| formula | symmetry | case | experiment | theory | theoretical minimum direct band gap [eV] |
|---|---|---|---|---|---|
| Lu2Si2O7 | Fd-3m | +1% uniaxial strain along [110], other dimensions held | unstrained Lu2Si2O7 (C2/m): optical gap 7.15 eV (10 K, exciton peak in synchrotron VUV luminescence excitation) | HSE06@PBE | 7.323 |